Simulation summary

Measurements on GaAs (F-43m) find a volume of 22.59 Å³/atom (diffraction). GFN1-xTB (tight binding) gives zincblende GaAs [F-43m, cubic] a mean atomic volume of 24 Å3/atom.